DFT results

Calculations on monoclinic HfSnS4 in No. 12 with PET-MAD-S 1.6 (machine-learned potential) (remark: doubtful: it includes the strain energy of another functional's geometry) yield an enthalpy of formation of -1.1 eV/atom.
With DFT (LDA), we obtain for a P substitutional on C in trigonal Hf3CN2 in No. 164 (on 1 of 4 sublattice sites) a substitution energy E_sub of 1.7 eV.
With DFT-HSE06, we obtain for trigonal Bi5SbTe6 in No. 156 a theoretical electronic gap between occupied and empty levels of 0.069 eV.
With rev-vdW-DF2, we obtain for a two-dimensional crystal of graphite (carbon) in No. 194 (1 ML) a mean NN distance of 1.423 Å, a thickness between the outermost atoms of 0.000 Å and a unit-cell parameter a of 2.465 Å.
Calculations on a neutral O interstitial in GaAl3N4 in Pm (32-atom cell) with TASK yield a theoretical largest energy gap near the Fermi level of 4.703 eV and a theoretical electronic gap between occupied and empty levels of 4.703 eV. In experiments on Al0.75Ga0.25N (alloy, wurtzite, P63mc), the band gap is 5.25 eV (film, 300 K, deep-UV photoluminescence).
With DFT-r2SCAN, we obtain for triclinic Hf2ZrTiN4 in No. 2 a density of states within about 0.4 eV of the Fermi energy of 0.365 states/eV per atom.
Calculations on an Au substitutional on Ni in CdI2-type nickel dioxide (-0.5% biaxial strain in the (0001) plane, 1/9 doping) with revTPSS (remark: doubtful: it includes the strain energy of another functional's geometry) yield a substitution energy E_sub of 3.7 eV.
With DFT-r2SCAN, we obtain for monoclinic Ru2GaP(100) surface in No. 4 (thickness t = 14.1 Å) a vacuum work function of 4.6 eV.
Calculations on rhombohedral V3MoO6 in No. 146 with vdW-DF (remark: doubtful) yield a net magnetization of 0.3 μB per atom.
With r²SCAN+D3(BJ), we obtain for an In substitutional on Hg in rhombohedral LiHgP in No. 160 (+3% biaxial strain in the (111) plane, 1/8 doping) a theoretical electronic gap between occupied and empty levels of 0.000 eV.
Calculations on a (110)-oriented slab of sodium thallide (roughly 8 Å in thickness, outermost Na sites occupied by Cd) with DFT (LDA) yield a density of states within about 0.2 eV of the Fermi energy of 0.684 states/eV per atom.
Calculations on hexagonal silver iodate in No. 173 with DFT-PBE yield a static relative permittivity of 9.
Calculations on orthorhombic WMo2(010) surface in No. 69 (thickness t = 11.2 Å) with DFT-PBEsol yield a density of states within about 0.2 eV of the Fermi energy of 0.776 states/eV per atom.
With RPBE, we obtain for tetragonal HfCoNiSi2(100) surface in No. 119 (thickness t = 7.5 Å) (remark: doubtful: it includes the strain energy of another functional's geometry) a specific surface energy of 2.3 J m⁻².
With MS2, we obtain for a sheet of TaMoSe4 in Cm (2 layers) a N(E_F) of 0.553 states/eV per atom.
With rev-vdW-DF2, we obtain for a sheet of alpha-GeSe in Pnma (4 layers) a mean NN distance of 2.570 Å, a thickness between the outermost atoms of 19.15 Å and an average layer spacing d_avg of 5.517 Å.
With DFT-PBE, we obtain for monoclinic ordered Sc0.6In0.4N in No. 12 a direction-averaged optical dielectric constant of 9.679.
With DFT-PBE, we obtain for monoclinic ordered In0.75Ga0.25N in No. 6 (remark: doubtful) a G_VRH of 59.91 GPa, a Young's modulus (Voigt–Reuss–Hill average) of 155.7 GPa, a Poisson's ratio (Voigt–Reuss–Hill average) of 0.300, an empirically estimated Vickers hardness of 9.047 GPa, a longitudinal wave velocity of the polycrystalline aggregate of 5.662 km s⁻¹ and an isotropic aggregate V_S of 3.029 km s⁻¹.
Calculations on a two-dimensional crystal of 4H-cadmium(II) iodide (N = 3 layers) with DFT (LDA) yield a cleavage energy of 0.1 J m⁻².
With DFT-PBE, we obtain for orthorhombic ordered In0.25Al0.75(110) surface in No. 47 (thickness t = 7.2 Å) a vacuum work function of 4.0 eV.
Calculations on the (110) surface of ZnO in F-43m (8.0 Å film) with DFT-r2SCAN yield a mean NN distance of 1.921 Å, a vertical distance between the film's topmost and bottommost nuclei of 6.452 Å and a shortest interatomic distance d_min of 1.857 Å.
With WC, we obtain for the (11-20) surface of In3NPSb in P3m1 (8.1 Å film) an EA of 4.3 eV.
With DFT-PBEsol, we obtain for trigonal CoCuAl3(11-20) surface in No. 156 (thickness t = 6.1 Å) a vacuum work function of 4.7 eV.
With DFT-r2SCAN, we obtain for the (11-20) surface of TaSiC2 in R3m (9.6 Å film) a density of states within about 0.2 eV of the Fermi energy of 0.207 states/eV per atom.